Computed values

antifluorite dimagnesium stannide, under an applied pressure of 1 GPa / GGA-PBE / electronic density of states near the Fermi level (within about 0.2 eV) 0.083 states/eV per atom
SrO2 (space group I4/mmm) / PBE+D3(BJ) (remark: without LO-TO splitting) / ω_max(Γ) 903 cm^-1 [lab value: highest zone-centre phonon = 865 cm⁻¹ (powder, Raman)]